Calculated properties

We ran MACE-MPA-0 (machine-learned potential) on In2GaAlS6 [R3] (remark: without LO-TO splitting) and found that its highest Γ-point phonon frequency is 328 cm^-1.
In experiments on SrAs2O6 (PbSb2O6 type, P-31m) at ambient pressure, a = 4.85, c = 5.41 Å. We ran DFT-LDA on SrAs2O6 [P-31m] (at 8 GPa) and found that its cell parameter a is 4.815 angstrom, its c lattice constant is 5.173 angstrom, its ρ_calc is 5.332 g cm⁻³, its nearest-neighbor distance averaged over all atoms is 1.889 angstrom, its minimum first-shell coordination distance d_min of Sr is 2.407 angstrom and its longest Sr bond length in the first coordination shell is 2.407 angstrom.
When ordered Cd₀.₅Zn₀.₅O [P1] is calculated with PET-MAD-S 1.6+D3(BJ) (machine-learned potential), the average volume per atom is 14 Å^3/atom.
We ran PET-OMAD-S (machine-learned potential) on AgIn₂Sn₂ [I4/mmm] (+2% uniaxial strain along [110]) and found that its energy relative to the unstrained structure is 0.570 meV/atom and its uniaxial normal stress (compression negative) is 0.370 GPa.
We ran PET-OMat-S (machine-learned potential) on Cu4OsN4 [P-43m] (remark: without LO-TO splitting) and found that its highest Γ-point phonon frequency is 767 cm^-1.
We ran PBE+D3(BJ) on CdZn2P2 [P-42m] (at 5 GPa) and found that its calculated bandgap energy is 0.0 eV.
We ran DFT-LDA on NiCu3 [R-3m] (-1% biaxial strain in the (0001) plane) and found that its electronic density of states near the Fermi level (within about 0.2 eV) is 0.524 states/eV per atom, its Fermi-surface average of vF is 5.383 10⁵ m/s, its energy relative to the unstrained structure is 2.772 meV/atom and its avg. in-plane stress (+ = tension) is -4.588 GPa.
When wurtzite LiF [P6₃mc] (-2% biaxial strain in the (0001) plane) is calculated with DFT (PBEsol), the energy relative to the unstrained structure is 2.606 meV/atom and the avg. in-plane stress (+ = tension) is -1.742 GPa.
As measured, Co3O4 (Fd-3m) has a volume of 9.43 Å³/atom (301 K, diffraction). When Co₃O₄ [Fd-3m] is calculated with DFT (PBEsol) (remark: not the ground state), the average volume per atom is 9 Å^3/atom.
When VWO₄ [I-4m2] is calculated with MS2, the E_f is -2.2 eV/atom.
We ran DFT (PBE) on Na₄RuO₄ [I4/m] and found that its magnetic moment per atom is 0.2 μ_B/atom.
When Na₃MoF₆ [Fm-3m] (at 15 GPa) is calculated with DFT (PBEsol), the largest on-site spin moment is 2.472 μ_B.
When Hf₅TaC₄ [P3m1] is calculated with DFT (PBE), the E_f is -0.7 eV/atom.
When an atomically thin sheet of SnSb₂Te₄ (+6% uniaxial strain in its plane, at right angles to a shortest lattice vector, other dimensions held) is calculated with PBE0@PBE, the calculated minimum direct band gap is 1.270 eV.
We ran DFT (PBE) on TiSn [P-3m1] and found that its magnetic moment per atom is 0.5 μ_B/atom.
When ordered Hf₀.₅Zr₀.₅Si₀.₅Ge₀.₅O₄ [I-4m2] (+2.4% biaxial strain in the (001) plane) is calculated with HSE06@PBE, the calculated bandgap energy is 6.4 eV.
We ran DFT (PBE) on Ga2SbAs [Pmm2] and found that its cell parameter a is 4.236 angstrom, its lattice parameter b is 12.75 angstrom, its c lattice constant is 5.954 angstrom, its ρ_calc is 5.206 g cm⁻³, its nearest-neighbor distance averaged over all atoms is 2.551 angstrom and its minimum first-shell coordination distance d_min of Ga is 2.501 angstrom.
When ordered Li₂Si₀.₅Ge₀.₅O₃ [Cm] (+2.4% uniaxial strain along [001], other dimensions held) is calculated with GLLB-SC (remark: doubtful: the differences between the cells may be largely numerical noise or rounding), the hole effective mass (harmonic mean over directions) is 4.072 m_e.
We ran MACE-MPA-0 (machine-learned potential) on MnRuAs [P-62m] (-2% biaxial strain in the (0001) plane) and found that its energy relative to the unstrained structure is 8.729 meV/atom and its avg. in-plane stress (+ = tension) is -4.902 GPa.
We ran r2SCAN meta-GGA on CoNiCuAl₃ [Cmcm] (at 3 GPa) and found that its cell parameter a is 4.109 angstrom, its lattice parameter b is 8.401 angstrom, its c lattice constant is 8.311 angstrom, its ρ_calc is 6.068 g cm⁻³, its nearest-neighbor distance averaged over all atoms is 2.421 angstrom and its minimum first-shell coordination distance d_min of Co is 2.400 angstrom.
When a sheet of MoSTe is calculated with PET-OMat-S (machine-learned potential), the E_f is -0.5 eV/atom.
When YScIn₂N₄ [Cm] (-2% biaxial strain in the (100) plane) is calculated with r2SCAN meta-GGA, the average volume per atom is 13 Å^3/atom.
When LiCl (rock-salt, Fm-3m) is measured, the band gap is 9.5 eV (approximate). When LiCl [Pm-3m] is calculated with GW (G0W0@PBE), the calculated minimum direct band gap is 7.355 eV.
We ran revPBE on LiNbS₃ [R3c] and found that its calculated bandgap energy is 0.7 eV.
Experimentally, CoPt (L1_0, P4/mmm) has a saturation moment per atom of 0.95 μB (sample only partially ordered, neutron diffraction). When CoPt [P6₃/mmc] is calculated with DFT (PBEsol), the magnetic moment per atom is 1.1 μ_B/atom.
When ThCo₂H₂ [P6/mmm] is calculated with DFT-LDA, the electronic density of states near the Fermi level (within about 0.2 eV) is 0.670 states/eV per atom.
We ran DFT-LDA on FePt₄Ni₃ [P4mm] (remark: doubtful: it includes the strain energy of another functional's geometry) and found that its E_f is -0.1 eV/atom.
We ran HSE06@PBE on ZrRuN2 [R-3m] (+3.6% shear strain between [0001] and [1-100]) and found that its calculated bandgap energy is 1.6 eV.
In experiments on SnO2 (rutile, P42/mnm), the band gap is 3.8 eV (powder, UV-vis-NIR diffuse reflectance). When SnO₂ [Fd-3m] is calculated with DFT (PBE), the calculated minimum direct band gap is 1.307 eV.
When AuInHf₂O₆ [P4/mmm] is calculated with DFT (PBE), the ρ_calc is 9.383 g cm⁻³, the nearest-neighbor distance averaged over all atoms is 2.192 angstrom, the cell parameter a is 4.048 angstrom, the c lattice constant is 8.259 angstrom and the mean bond length between the Au site and its 12 nearest neighbours is 3.084 angstrom.
We ran r2SCAN meta-GGA on CoAl₃ [Pm-3m] (+3% uniaxial strain along [111]) (remark: doubtful) and found that its Fermi-surface average of vF is 5.692 10⁵ m/s.
Measurements on NaSn2 (phase not stated) find a formation enthalpy of -20 kcal/mol (298 K). When NaSn2 [Fd-3m] is calculated with DFT (PBE), the E_f is 0.0 eV/atom.